Within MACE-MPA-0 (machine-learned potential), InPO4 in Cmmm, No. 65 is found to have a volume of 10.3 Å³ per atom. As measured, InPO4 (Cmcm) has a volume of 11.75 Å³/atom (diffraction).